First-principles data

[r²SCAN] RbKAl2Ta2O6F6 in Cm, No. 8: theoretical density = 4.83 g/cm^3, energy above the lowest-energy combination of other phases = 22 meV/atom, E_coh = 5.95 eV/atom
[r2SCAN+rVV10] CoGeSe in P2_1/c, No. 14: compression modulus = 129 GPa
[HSE06] AgCuReCl6 in R3, No. 146: calculated E_gap = 2.3 eV
[r²SCAN] LiMg4RhF12 (100) in I4_1md, No. 109: surface energy σ = 0.7 J m-2
[r²SCAN] Ba2Sr2Hf3Nb4O15 (001) in P4/mmm, No. 123, differently terminated: surface energy σ = 1.2 J m-2
[r²SCAN] Fe2P-type Pd2Si: G-modulus = 54 GPa, Young's modulus (Y) = 147 GPa
[GW (G0W0 from r2SCAN)] Al2S3 in R3m, No. 160: calculated E_gap = 3.4 eV; vs observed: Al2S3 (wurtzite): band gap = 4.1 eV (298 K)
[HSE06] SrBiO3 in R-3, No. 148: calculated minimum direct energy gap = 2.08 eV
[r2SCAN+rVV10] CrTeO6 in P2_1, No. 4, spin-restricted: cell volume per atom = 13 Å3/atom
[HSE06] orthorhombic SrPbO3 in Pnma, No. 62: calculated minimum direct energy gap = 1.38 eV; vs observed: band gap = 1.76 eV (optical)
[r²SCAN] Na2Ag3MgTe4 in P-3m1, No. 164: E_form = -0.6 eV/atom
[r2SCAN+rVV10] TlBa2F5 in Cm, No. 8: net magnetization = 0.0 Bohr magnetons per atom